Computed values

Cu2HgSnSeS3 [Cm] by optB86b-vdW → heat of formation -0.29 eV atom⁻¹
TlBSe3 [#9] by r²SCAN+rVV10 → elastic shear modulus 13 GPa, E 34 GPa
NaO3 [#44] by r2SCAN meta-GGA → heat of formation -0.62 eV atom⁻¹
Ag3Mg2Ba [#63] by r2SCAN meta-GGA → ρ_calc 5.62 g cm⁻³, energy relative to the most stable decomposition products 24 meV/atom, atomization energy per atom 2.56 eV atom⁻¹, electronic DOS g(E_F) 0.49 per eV per atom
Sn2Be2AsP3 [#5] by r²SCAN+rVV10 → cell volume per atom 20.2 Å³/atom
Cu2VO7As [#9] by r²SCAN+U → elastic shear modulus 29 GPa, E 79 GPa
CdK4P2 [#166] by r2SCAN meta-GGA → cell volume per atom 36.1 Å³/atom
In5AgLa [#123] by DFT (PBEsol) → heat of formation -0.32 eV atom⁻¹
bixbyite Sc2O3 by r2SCAN meta-GGA → phononic thermal conductivity κ_ph parallel to the crystallographic a axis at 300 K from the BTE at the r2SCAN level 14.21 W m⁻¹ K⁻¹, phonon thermal conductivity along b at 300 K from r²SCAN Boltzmann transport calculations 14.21 W m⁻¹ K⁻¹, c-axis lattice thermal conductivity at 300 K from the Boltzmann transport equation with r2SCAN 14.21 W m⁻¹ K⁻¹, cutoff MFP giving half of the total lattice thermal conductivity at 300 K by the BTE with the r2SCAN meta-GGA 76.9 nm, directionally averaged lattice thermal conductivity κ_l at 300 K for a monoisotopic composition (Peierls–Boltzmann equation, r2SCAN) 14.24 W m⁻¹ K⁻¹, r2SCAN BTE 4ph share of heat-carrying phonon scattering at T = 300 K 2.2 % [measured: thermal conductivity = 16.5 W/(m K) (295 K), thermal conductivity = 18 W/(m K) (single crystal, undoped)]
Ti4NbIn3 [I4/mmm], wavelength: 633, thickness: 10 by r²SCAN, for the best-conducting or the mean polarisation (remark: above a zero of ε1 at 0.23 eV that is too damped to count) → E_pl of the lowest plasmon mode (best-conducting or average polarization) 14.63 eV
Cd2Mg2TeS3 [#5] by HSEsol (remark: without LO-TO splitting) → highest-frequency Γ mode without LO–TO splitting 349 cm-1
La2SeS2(01-13) surface [#164] by r2SCAN meta-GGA → specific surface energy 0.61 J m⁻²
Zr2InS4 [#10] by r2SCAN meta-GGA → heat of formation -1.52 eV atom⁻¹
ThCu2Ba2S5(100) surface [#12] by r²SCAN+rVV10 → specific surface energy 0.68 J m⁻²
In2CaO4 [#227] by ensemble Monte Carlo (on r²SCAN's valleys corrected by HSE06) → electron drift mobility in the field direction from Monte Carlo simulation 250 cm²/(V s), average energy per electron in an electric field of 300 kV/cm 0.199 eV, average electron transit velocity for the first 50 nm traveled in a 300 kV/cm field 1.83 10⁷ cm/s, electron v_d (300 kV/cm) 1.95 10⁷ cm/s
AlSe [P63/mmc] by optB86b-vdW → ρ_calc 3.50 g cm⁻³, energy relative to the most stable decomposition products 1 meV/atom